Simulation summary

- L12 PdAu3 (space group Pm-3m): PBE (remark: doubtful) density of states within about 0.4 eV of the Fermi energy 0.377 states/eV per atom
- bcc W, Mo on a lattice site (Mo_W), dopant: Mo, 3.12%: WC density of states within about 0.4 eV of the Fermi energy 0.473 states/eV per atom
- ZrTiN2 (space group P-6m2): PBE density of states within about 0.4 eV of the Fermi energy 0.295 states/eV per atom
- NbMoS2Se2 (space group P-6m2): rev-vdW-DF2 density of states within about 0.4 eV of the Fermi energy 0.505 states/eV per atom
- Hf3Si3P8 (space group Imm2), Zr atom occupying a Hf lattice site (Zr_Hf) (site 1 of 2), 1 in every 6 substituted: PBEsol density of states within about 0.4 eV of the Fermi energy 0.342 states/eV per atom
- TaSi2 (space group Fddd), Zr atom occupying a Ta lattice site (Zr_Ta), dopant: Zr, 25%: PBE density of states within about 0.4 eV of the Fermi energy 0.311 states/eV per atom
- Ru2PS2Br (space group P21), Te atom occupying a Br lattice site (Te_Br), 1 in every 4 substituted: r²SCAN (remark: doubtful) density of states within about 0.4 eV of the Fermi energy 0.260 states/eV per atom
- hexagonal close-packed Re, neutral interstitial H (H_i), supercell of 48 atoms: PBEsol density of states within about 0.4 eV of the Fermi energy 0.787 states/eV per atom
- NbS2, sheet: PBE (remark: doubtful) density of states within about 0.4 eV of the Fermi energy 0.678 states/eV per atom
- LiMoC2 (space group R-3m), W atom occupying a Mo lattice site (W_Mo), 1 in every 7 substituted: PBEsol density of states within about 0.4 eV of the Fermi energy 0.369 states/eV per atom
- PtAl7 (space group Fmmm): PBE+rVV10L density of states within about 0.4 eV of the Fermi energy 0.326 states/eV per atom
- WGeSi (space group I4mm), Al atom occupying a Si lattice site (Al_Si), 1 in every 9 substituted: PBEsol density of states within about 0.4 eV of the Fermi energy 0.215 states/eV per atom
- HfWN2 (space group P-6m2), vanadium atom occupying a Hf lattice site, 1 in every 9 substituted: PBE density of states within about 0.4 eV of the Fermi energy 0.243 states/eV per atom
- Pt3TeSSe4 (space group Cm), neutral Te-on-Se antisite (site 4 of 4), 27-atom cell: r2SCAN+D3(BJ) density of states within about 0.4 eV of the Fermi energy 0.211 states/eV per atom
- IrNi7Ge2Si6 (space group Pm), neutral Si interstitial, 32-atom cell: LDA density of states within about 0.4 eV of the Fermi energy 0.309 states/eV per atom
- TiNbO4 (space group Pc): r²SCAN density of states within about 0.4 eV of the Fermi energy 0.514 states/eV per atom
- Ni7Ag (space group Fm-3m), Co atom occupying a Ni lattice site (Co_Ni) (next to 2 Ag and 10 Ni), dopant: Co, 14.3%: r²SCAN density of states within about 0.4 eV of the Fermi energy 1.058 states/eV per atom, spin polarisation near the Fermi level -74.61 %, cell spin magnetic moment 6.11 Bohr magnetons, largest atomic spin magnetic moment 2.039 Bohr magnetons
- RuCoPtNi (space group P4mm), Cu atom occupying a Co lattice site (Cu_Co), dopant: Cu, 12.5%: PBE density of states within about 0.4 eV of the Fermi energy 1.301 states/eV per atom, spin polarisation near the Fermi level -10.68 %, cell spin magnetic moment 6.809 Bohr magnetons, largest atomic spin magnetic moment 1.151 Bohr magnetons
- YAu4Ag (space group F-43m), neutral missing Ag atom (v_Ag), supercell of 24 atoms: PBEsol density of states within about 0.4 eV of the Fermi energy 0.449 states/eV per atom
- CuFe2O4 (space group I41/amd), Au atom occupying a Cu lattice site (Au_Cu), 1 in every 4 substituted: PW91 density of states within about 0.4 eV of the Fermi energy 0.755 states/eV per atom, spin polarisation near the Fermi level -86.36 %, cell spin magnetic moment 12 Bohr magnetons, largest atomic spin magnetic moment 1.403 Bohr magnetons
- TiMoSe2Te2 (space group P-6m2), neutral missing Te atom (v_Te), supercell of 24 atoms: rev-vdW-DF2 density of states within about 0.4 eV of the Fermi energy 0.445 states/eV per atom
- Ta3WMo2 (space group Amm2): rSCAN density of states within about 0.4 eV of the Fermi energy 0.675 states/eV per atom
- HfZrC2 (space group P4/mmm), neutral Zr-on-Hf antisite (Zr_Hf), supercell of 32 atoms: LAK density of states within about 0.4 eV of the Fermi energy 0.118 states/eV per atom
- BaAlGe (space group P-6m2): PBE density of states within about 0.4 eV of the Fermi energy 0.532 states/eV per atom
- LaCuSi (space group P63/mmc), As substituting for Si, 1 in 8: PBEsol density of states within about 0.4 eV of the Fermi energy 0.594 states/eV per atom
- Hf3CoNiSi3 (space group Cmc21): r²SCAN density of states within about 0.4 eV of the Fermi energy 0.562 states/eV per atom, Hf3Co2Si3–Hf3Ni2Si3 mixing energy (Cmcm endmembers as reference) 3.120 meV atom⁻¹
- Pt2Bi3 (space group P63/mmc), Pb atom occupying a Bi lattice site (Pb_Bi) (4-fold site), dopant: Pb, 4.17%: PBE density of states within about 0.4 eV of the Fermi energy 0.494 states/eV per atom
- rock-salt ZrN (space group Fm-3m): PBEsol density of states within about 0.4 eV of the Fermi energy 0.324 states/eV per atom, shear modulus (VRH average) 162.0 GPa, modulus of elasticity (Hill average) 405.1 GPa, elastic stiffness constant C11 599.8 GPa, elastic stiffness constant C12 105.6 GPa, elastic stiffness constant C44 121.4 GPa; vs lab value: shear modulus = 153 GPa (rock salt, average shear modulus), Young's modulus = 510 GPa (fcc), C11 = 471 GPa (rock salt), C12 = 88 GPa (295 K, neutron scattering), C44 = 138 GPa (rock salt)
- Co4NiSi10 (space group C2/m): PBEsol density of states within about 0.4 eV of the Fermi energy 0.289 states/eV per atom
- TiBiRu2O6 (space group R3): r²SCAN (remark: doubtful) density of states within about 0.4 eV of the Fermi energy 0.374 states/eV per atom, spin polarisation near the Fermi level -70.58 %
- Si4Ge3C (space group P-43m): PW91+SOC density of states within about 0.4 eV of the Fermi energy 0.095 states/eV per atom
- Nb4C5 (space group I4/m): PBE density of states within about 0.4 eV of the Fermi energy 0.405 states/eV per atom